Formula, Symmetry, Case, Functional, Remark, Result, observed
KRbRuO2Cl4, #119, -, AM05, -, hole mass (harmonic mean over directions) 2.842 m_e; highest zone-centre vibration of the computed cell 914.6 cm⁻¹, -
fluorite-type LuH2, #225, shear strain of +4.5% between the [001] and [110] directions, GGA-PBEsol, -, resistivity at 300 K 11.8 μΩ cm, "unstrained LuH2 (cubic fluorite, Fm-3m): resistivity 9.3 μΩ cm (295 K, four-probe resistivity)"
MgCd3S3Se, #156, +2.4% (0001) biaxial strain, r2SCAN meta-GGA, -, lattice constant a 4.271 Å; lattice constant c 13.27 Å; density 4.251 g/cm³; mean distance to the nearest neighbour 2.560 Å; shortest distance from S to its first shell of neighbours 2.537 Å; longest distance from S to its first shell of neighbours 2.574 Å, -
Rb2I2BrCl, #2, 2:2 superlattice, N12, doubtful: it includes the strain energy of another functional's geometry, formation energy -1.21 eV/atom, -
CsH2N, #8, +2% (100) biaxial strain, DD-PBE0, -, theoretical smallest direct gap 4.932 eV, -
LaIn2BiTe3S, Pm, -, r2SCAN meta-GGA, doubtful: the cell and its end members may not have kept one structure, energy of mixing from LaIn2BiTe4 and LaIn2BiS4 in the P2/m structure 20.89 meV/atom, -
TaReS3Te, #156, -, DFT-LDA, -, formation energy -0.73 eV/atom, -
AuBiW2O8, #2, -, HSE06 hybrid DFT, -, formation energy -1.60 eV/atom, -